Computed values

* B6Hf2Sc (space group P6/mmm): r2SCAN+D3(BJ)-ATM E_f -1.1 eV atom⁻¹
* AsBa2Mn2Ni2Sb3 (space group C2): PBEsol isotropic Poisson ratio (VRH) 0.309, polycrystalline P-wave velocity 3.463 km s⁻¹, transverse sound velocity v_t of the polycrystalline aggregate 1.820 km s⁻¹, elastic-constant Debye temperature T_D 214.7 K
* BeSe4Zn3 (space group I-42m): PET-MAD-S 1.6 (machine-learned potential) E_f -0.9 eV atom⁻¹
* chalcopyrite copper indium sulfide, (001) in-plane biaxial strain of +1.5%: r2SCAN ΔE vs. the undeformed cell 2.114 meV per atom, average in-plane stress (σ_xx + σ_yy)/2 (tensile > 0) 1.053 GPa
* LaSc4 (space group I4/mmm): AM05 density of electronic states g(E) within roughly 0.2 eV on either side of the Fermi level 1.872 states/eV per atom
* PbSnSSe (space group R3m), +2.4% biaxial strain in the (0001) plane: r2SCAN average volume per atom 28 Å3/atom
* MgTe4V2 (space group C2/m): HISS (remark: doubtful) average electron effective mass 0.22 mₑ
* Al3Rh2Ta (space group P4mm): MACE-MPA-0 (machine-learned potential) (remark: without LO-TO splitting) highest optical phonon frequency at Γ 359 cm^-1
* Heusler MnCo2Si (space group Fm-3m): HSE06 average volume per atom 11 Å3/atom; vs observed: volume 11.09 Å³/atom (diffraction)
* Be3Mg5S6Se2 (space group P3m1): PBEsol E_f -1.1 eV atom⁻¹
* aluminum tetraoxycarbide (Al4CO4) (space group Cmc2_1), uniaxial strain ε = +1% along [010]: r2SCAN+D3(BJ)-ATM average volume per atom 12 Å3/atom; vs observed: unstrained Al4CO4 (Cmc21): volume 12.46 Å³/atom (diffraction)
* Mo2Se5Te3Ti2 (space group P3m1), (0001) in-plane biaxial strain of +2%: rVV10 density of electronic states g(E) within roughly 0.4 eV on either side of the Fermi level 0.412 states/eV per atom, ΔE vs. the undeformed cell 7.164 meV per atom, average in-plane stress (σ_xx + σ_yy)/2 (tensile > 0) 2.491 GPa